Calculated properties

r2SCAN meta-GGA predicts that DyMgIn [P-62m, hexagonal] has an absorption of a small sphere in water (400 to 700 nm) of 16 μm²/μm³ and an absorption of a small sphere in water (700 to 1350 nm) of 3.4 μm²/μm³.
r2SCAN meta-GGA gives Sr3Cu2Al9 [Immm] a reflectance (450 nm) of 59 %, a reflectance (550 nm) of 58 %, a reflectance (633 nm) of 60 % and a reflectance (650 nm) of 60 %.
r2SCAN meta-GGA gives AgRuO4 [I41/a, tetragonal] a bulk over shear modulus of 3.15, a longitudinal sound speed of 3.73 km/s, a transverse sound speed of 1.76 km/s, a mean sound speed of 1.98 km/s, a Debye temperature of 252 K and a minimum lattice thermal conductivity of 0.73 W/(m K).
HSE06 hybrid DFT predicts that K3VMo3O13·2H2O [C2/m, monoclinic] has a computed band gap of 4.46 eV.
r2SCAN meta-GGA predicts that Hf2Co2PdAl5 [P4/mbm, tetragonal] has a formation energy of -0.55 eV/atom.
r2SCAN meta-GGA predicts that SmBO3 [P-1] has an electron density of states mass of 5.3 m_e, an effective density of conduction states at 300 K of 3.1e+20 per cm³, a distance to the next conduction band of 0.15 eV, a hole mass of 2.6 m_e, a hole density of states mass of 3.2 m_e and an effective density of valence states at 300 K of 1.4e+20 per cm³.
r²SCAN+rVV10 gives InGa3Se4 [P63mc] a nearest neighbours (Ga–Ga) of 2.43 Å, a nearest neighbours (Ga–Se) of 2.47 Å and a nearest neighbours (In–Se) of 2.60 Å.
r²SCAN+rVV10 gives Gd6FeCl10 [P-1, triclinic] a nearest neighbours (Gd–Fe) of 2.54 Å and a nearest neighbours (Gd–Cl) of 2.67 Å.
r2SCAN meta-GGA gives NiZnGa2 [Cmcm] a field gradient Vzz (Ni) of 1.29 ×10²¹ V/m², a field gradient's asymmetry (Ni) of 0.57, a quadrupole coupling size (Ni) of 5.05 MHz, a highest NQR line (Ni) of 2.66 MHz, a field gradient Vzz (Zn) of -6.28 ×10²¹ V/m² and a field gradient's asymmetry (Zn) of 0.38.
r2SCAN meta-GGA predicts that MnAgZn [P4/nmm] has a reflectance (450 nm) of 57 %, a reflectance (550 nm) of 51 %, a reflectance (633 nm) of 62 % and a reflectance (650 nm) of 63 %.
r²SCAN+rVV10 shifted to the HSE06 gap predicts that C17H16N2S3 [P-1] has an onset of direct absorption at 1 per μm of 3.76 eV, a computed onset above band gap of 0.00 eV, an onset of direct absorption at 10 per μm of 3.98 eV, a direct absorption at 589 nm of 0.00 per μm and an efficiency of an ideal solar cell 0.5 μm thick by direct absorption of 0.4 %.
r²SCAN+rVV10 gives YbHAt [P4/nmm, tetragonal] an electrons per atom (filled shells, Yb 5d) of 1.6, a band centre from the valence band top (filled shells, Yb 5d) of -5.29 eV, an electrons per atom (filled shells, Yb 4f) of 13.9, a band centre from the valence band top (filled shells, Yb 4f) of -0.10 eV, an electrons per atom (filled shells, H 1s) of 1.1 and a band centre from the valence band top (filled shells, H 1s) of -5.25 eV.
r²SCAN+rVV10 gives C16H14N2O3 [P-1] a computed band gap of 3.85 eV.
r2SCAN meta-GGA predicts that YZr5In6 [Immm, orthorhombic] has a mean Bader basin volume (Y) of 16.7 Å³, a mean Bader basin volume (Zr) of 18.9 Å³ and a mean Bader basin volume (In) of 26.6 Å³.
r²SCAN+rVV10 predicts that Ag2AuGeTe4 [I-42m] has a colour CIELAB (L*) of 56, a colour CIELAB (a*) of 2, a colour CIELAB (b*) of -8 and a colour CIELAB (C*) of 8.
r2SCAN meta-GGA predicts that BaPtCuGa [R3m, rhombohedral] has an interband ε2 (3 eV) of 5.0 and an interband ε2 (5 eV) of 4.4.
r²SCAN+rVV10 predicts that Hf2TeS6 [C2/m] has an energy above hull of 71 meV/atom, a cohesive energy of 4.98 eV/atom, a density of 5.28 g/cm³ and a formation energy with spin-orbit coupling of -1.161 eV/atom.
r2SCAN meta-GGA predicts that V2RuRh [C2/m, monoclinic] has a net magnetic moment of 0.00 μB/atom.
r²SCAN+rVV10 predicts that Rb2CuBr7 [I4/mmm, tetragonal] has a nearest neighbours (Cu–Br) of 2.34 Å, a nearest neighbours (Br–Br) of 2.54 Å and a nearest neighbours (Rb–Br) of 3.87 Å.
r2SCAN meta-GGA gives V6MnNi [Pm-3] a site moments (V) of 0.27 μB, a site moments (Mn) of -2.17 μB and a site moments (Ni) of 0.13 μB.
r2SCAN meta-GGA gives Ca5Rh2Au2 [Cmce, orthorhombic] a states at the Fermi level per eV per atom of its element (Ca 3d) of 0.26, a states at the Fermi level per eV per atom of its element (Rh 4d) of 0.55 and a states at the Fermi level per eV per atom of its element (Au 5d) of 0.012.
r2SCAN meta-GGA predicts that Ba2Au3Si [Pmm2, orthorhombic] has an elastic constant (C44) of 17.2 GPa, an elastic constant (C55) of 19.1 GPa and an elastic constant (C66) of 17.6 GPa.
r2SCAN meta-GGA predicts that ordered Zr3In0.75Al0.25 [P4/mmm, tetragonal] has a nearest neighbours (Zr–Al) of 3.08 Å, a nearest neighbours (Zr–Zr) of 3.08 Å and a nearest neighbours (Zr–In) of 3.14 Å.
r2SCAN meta-GGA predicts that Ti2Sn [I4/mmm, tetragonal] has a volume of 18.4 Å³/atom. As measured, Ti2Sn (P63/mmc) has a volume of 17.81 Å³/atom (diffraction).